First-principles data

- CsAsH2 (Amm2): r²SCAN+rVV10 total magnetic moment per atom 0.00 Bohr magnetons per atom
- In2Se3 (Cm): HSE06 calculated band gap E$_{g}$ 1.25 eV [experiment: In2Se3 (alpha (3R), rhombohedral layered, R3m): band gap = 1.25 eV (300 K, scanning tunnelling spectroscopy)]
- K$_{2}$CdI$_{2}$F$_{2}$ (I4/mmm, tetragonal): r²SCAN ε$_{inf}$ 3.17
- Sc$_{2}$Ru$_{6}$C (Fm$\bar{3}$m, cubic), wavelength: 633, thickness: 10: r²SCAN chroma C* 17, α$_{sol}$ (flat surface) 34 %, luminous transmittance in daylight (10 nm film) 18 %, width of the photon-energy range with indefinite permittivity 0.00 eV, reflectance contrast between polarisations at 633 nm 0 points, ⟨σ$_{abs}$⟩/V over the 400–700 nm band for a small sphere in H₂O 13.2 μm² per μm³
- TlSbPo$_{2}$ (R$\bar{3}$m, rhombohedral): r²SCAN+rVV10 total magnetic moment per atom 0.00 Bohr magnetons per atom
- Pb$_{2}$CdF$_{6}$ (Immm, orthorhombic): r²SCAN V/N 15.8 Å^3/atom
- NaInBi$_{2}$ (P4/mmm, tetragonal): PBEsol αK_T (PBEsol, 300 K) 3.13 MPa/K, isentropic temperature-pressure coefficient (PBEsol, 300 K) 16.0 K/GPa
- CaMgPb (P4/nmm, tetragonal), temperature: 300: scattering in proportion to the density of states in PBE with spin-orbit coupling Seebeck coefficient S at room temperature and zero doping for a scattering rate proportional to the density of states 8 μV K⁻¹
- InSbO$_{4}$ (I4$_{1}$md, tetragonal): a fit to the RPA's screening (on r²SCAN's bands) screening parameter μ 1.43 Å⁻¹
- PbMgTeO$_{6}$ (P312, trigonal): HSE06 calculated band gap E$_{g}$ 1.53 eV
- AgAlSe$_{2}$ (P$\bar{4}$m2, tetragonal): r²SCAN+rVV10 density ρ 5.01 g cm⁻³, ΔE vs. competing phases 36 meV/atom, cohesive energy of the solid 3.75 eV per atom [experiment: AgAlSe2 (chalcopyrite, I-42d): density = 5.07 g/cm³ (X-ray)]
- NaNbTe2 (R3m, rhombohedral): r²SCAN+rVV10 with independent particles and G0W0's gap (remark: on G0W0's gap) photovoltaic efficiency limit for an absorber thickness of 500 nm 19.2 %, α at λ = 1064 nm 5.52 per μm
- layered perovskite Sr$_{2}$TiO$_{4}$: HSE06 calculated direct band gap 3.71 eV
- K$_{3}$BiO$_{4}$ (P2/c, monoclinic): r²SCAN V/N 17.3 Å^3/atom [experiment: K3BiO4 (P-1): volume = 18.71 Å³/atom (diffraction)]
- LiAsP$_{2}$O$_{7}$ (P1, triclinic): r²SCAN electronic contribution to the dielectric constant from r2SCAN 3.08
- CsCuZrSe$_{3}$ (Cmcm, orthorhombic), gap: own, wavelength: 589, thickness: 500: r²SCAN+rVV10 calculated blueshift of the optical absorption onset from the electronic band gap 0.07 eV, calculated Kane energy at the minimum direct band gap 0.20 eV, difference in optical absorption threshold between polarizations 0.74 eV, α at λ = 589 nm 17.77 per μm, photovoltaic efficiency limit for an absorber thickness of 500 nm 13.0 %, refractive index at 589 nm 3.77
- Sr$_{3}$MgGe$_{2}$O$_{8}$ (P2$_{1}$/c, monoclinic): r²SCAN formation enthalpy -2.69 eV per atom
- LiSr$_{2}$Sn$_{3}$ (Cmcm, orthorhombic): r²SCAN+rVV10 formation enthalpy -0.61 eV per atom
- AcAsO$_{4}$ (I4$_{1}$/a, tetragonal): r²SCAN total magnetic moment per atom 0.00 Bohr magnetons per atom
- ScInSb$_{2}$O$_{6}$ (R3, rhombohedral): r²SCAN+rVV10 formation enthalpy -2.12 eV per atom
- In$_{2}$S$_{3}$ (Pbcn, orthorhombic): r²SCAN+rVV10 V/N 21.4 Å^3/atom [experiment: In2S3 (R-3c): volume = 21.83 Å³/atom (diffraction)]
- ScGeAsS2 (Pmn21): r²SCAN total magnetic moment per atom 0.00 Bohr magnetons per atom
- SrCdGeO$_{4}$ (I$\bar{4}$, tetragonal): a calculation of effective masses (r²SCAN on HSE06's structure, without spin-orbit coupling) hole effective mass in the lightest direction 1.82 m0, largest principal effective mass of holes 2.84 m0, energy separation between the highest and second-highest valence bands at the VBM k-point 0.82 eV, smallest r2SCAN-calculated vertical energy difference between the electron band and the next band near the CB edge 2.84 eV, minimum energy spacing between the highest and second-highest valence bands near the band edge 0.74 eV
- HfZrCu (Ima2, orthorhombic): r²SCAN formation enthalpy -0.10 eV per atom